First-principles data

| Crystal | Symmetry | Case | Method | Result | experiment |
|---|---|---|---|---|---|
| HfZr3O8 | I-42m | - | DFT (PBE) | volume per atom 11.5 Å3/atom | - |
| MgZnO$_2$ | P3m1 | - | DFT-LDA | lowest zone-center optical phonon frequency (negative if imaginary) 134.5 1/cm; mean clamped-ion dielectric constant 3.716 | - |
| Ru$_5$Cu$_2$Al$_7$ | P4/mmm | (001) in-plane biaxial strain of +1.6% | PET-OMat-S (machine-learned potential) | volume per atom 13.8 Å3/atom | - |
| δ-MoN | P63mc | +0.75% biaxial strain in the (0001) plane | SevenNet-l3i5 (machine-learned potential) | volume per atom 10.3 Å3/atom | unstrained MoN (P63mc): volume = 10.01 Å³/atom (diffraction) |